{"formula": "UB2", "sg": "P6/mmm, hexagonal", "xc": "DFT (PBEsol)", "volume [Å³/atom]": 11, "expt.": "volume = 11.28 Å³/atom (diffraction)"}
{"formula": "Mo", "sg": "Im-3m, cubic", "xc": "optB88-vdW", "elastic constant C33 [GPa]": 461, "elastic constant C44 [GPa]": 97.2, "elastic constant C66 [GPa]": 97.2, "expt.": "C44 = 109.2 GPa (bcc, 298 K)"}